DFT results

Task: estimate the r2SCAN+rVV10 result for LaSe2 in P4/nmm, tetragonal.
Answer: D_calc 6.43 g/cm3, energy relative to competing phases 35 meV atom⁻¹, crystal binding energy relative to isolated atoms 5.22 eV/atom and electronic density of states at the Fermi level N(E_F) 0.15 per eV per atom

Q: What does DFT-r2SCAN give for CsHgScSe3 in Cmcm?
A: The magnetization M is 0.00 Bohr magnetons per atom.

Q: What does r2SCAN+rVV10 give for MgCdSi2As4 in I-4, tetragonal?
A: The D_calc is 4.37 g/cm3, the energy relative to competing phases is -1 meV atom⁻¹ and the crystal binding energy relative to isolated atoms is 3.43 eV/atom.

Q: What does DFT-PBEsol give for perovskite-type CeRh3B?
A: The V/N is 14.6 Å³ per atom.
In experiments on it, the volume is 14.56 Å³/atom (diffraction).

Task: estimate the DD-r2SCANH with spin-orbit coupling result for CsPb2Nb3O10 in Pmc21, orthorhombic.
Answer: difference between the lowest direct and fundamental band gaps (E_dir − E_g) in DD-r2SCANH 0.87 eV

Task: estimate the DFT-r2SCAN result for ordered W0.5Mo0.5Te2 in P-6m2, hexagonal.
Answer: electron density-of-states effective mass 1.94 mₑ, lightest principal electron mass 0.58 mₑ, largest principal value of the conduction-band effective mass tensor 0.60 mₑ, energy of the next band above the CBM at the same k-point, relative to the CBM 0.63 eV, hole density-of-states effective mass 1.59 mₑ and m_h* along the lightest direction 0.55 mₑ

Task: estimate the r2SCAN+rVV10 result for CaY2Se4 in Cmmm, orthorhombic.
Answer: V/N 27.1 Å³ per atom

Q: What does vdW-DF3-opt2 give for RbRhP in P4/nmm?
A: The D_calc is 4.35 g/cm3, the energy relative to competing phases is -2 meV atom⁻¹ and the electronic density of states at the Fermi level N(E_F) is 0.55 per eV per atom.

Task: estimate the G0W0 from r2SCAN (with r2SCAN's spin-orbit coupling added) result for AgPbBiF8 in I-4, tetragonal.
Answer: theoretical lowest direct G₀W₀ quasiparticle gap including SOC 2.29 eV and theoretical difference between the direct and fundamental band gaps (G0W0+SOC) 0.04 eV

Task: estimate the DFT-PBEsol result for Cr3GeC in Cmcm (wavelength: 633, thickness: 10).
Answer: average C_abs/V of a small sphere in water (λ = 400–700 nm) 14.8 μm² per μm³, average C_abs/V of a small sphere in water (λ = 700–1350 nm) 4.5 μm² per μm³ and avg. imaginary dielectric constant from band-to-band transitions (800–2500 nm) 38.7

Q: What does DFT-r2SCAN give for NaVF6 in P312?
A: The V/N is 13.7 Å³ per atom.

Task: estimate the phonons alone in r2SCAN, at 300 K result for fluorite-type ScH2 in Fm-3m, cubic.
Answer: r2SCAN electron mean free path at 300 K 8.7 nm

Task: estimate the r2SCAN+rVV10 result for Tl4HgBr6 in Im-3m, cubic.
Answer: theoretical energy band gap 2.12 eV

Task: estimate the r2SCAN, of the electrons alone, at long wavelengths result for Rb2SiF6 in Fm-3m, cubic.
Answer: Δn 0.000 and refractive index 1.385
Measurements on it find a refractive index of 1.3534 (at 589 nm).

Q: What does DFT-r2SCAN give for LaSbO in P4/nmm, tetragonal?
A: The D_calc is 6.32 g/cm3, the crystal binding energy relative to isolated atoms is 5.57 eV/atom and the electronic density of states at the Fermi level N(E_F) is 0.20 per eV per atom.

Task: estimate the DFT-r2SCAN result for NaAuS2 in Amm2 (remark: without LO-TO splitting).
Answer: highest-frequency Γ mode without LO–TO splitting 347 cm^-1

Q: What does DFT-r2SCAN give for BiScF6 in R-3, rhombohedral?
A: The magnetization M is 0.00 Bohr magnetons per atom.

Q: What does r2SCAN with independent particles and HSE06's gap, where absorption reaches 1 per μm give for NbOF2 in C2, monoclinic (gap: HSE06, wavelength: 589, thickness: 500) (remark: by direct transitions alone, 0.09 eV above the indirect gap)?
A: The E(α = 1 μm⁻¹) is 1.54 eV.

Task: estimate the DFT-r2SCAN result for CuGaS2 in Cm, monoclinic.
Answer: minimum direct band gap in r2SCAN (starting point of the model) 0.72 eV
When CuGaS2 (chalcopyrite, I-42d) is measured, the band gap is 2.43 eV.

Task: estimate the DFT-r2SCAN result for Y2Be3Si9O24 in P6/m, hexagonal.
Answer: D_calc 2.78 g/cm3, energy relative to competing phases 18 meV atom⁻¹ and crystal binding energy relative to isolated atoms 6.56 eV/atom

Task: estimate the r2SCAN, of the electrons alone, at long wavelengths result for Ba2HfZrO6 in P4/mmm, tetragonal.
Answer: refractive index 2.100 and Δn 0.001

Task: estimate the DFT-r2SCAN result for NaCaAlF6 in P312, trigonal.
Answer: D_calc 2.97 g/cm3, energy relative to competing phases 22 meV atom⁻¹ and crystal binding energy relative to isolated atoms 5.14 eV/atom

Q: What does DFT-PBEsol give for NbB2 in P63/mmc, hexagonal?
A: The isochoric thermal pressure coefficient γ_V at 300 K calculated with PBEsol is 4.08 MPa/K.

Q: What does DFT-HSE06 give for LiSi(HF2)F4 in C2/c, monoclinic?
A: The theoretical energy band gap is 10.03 eV.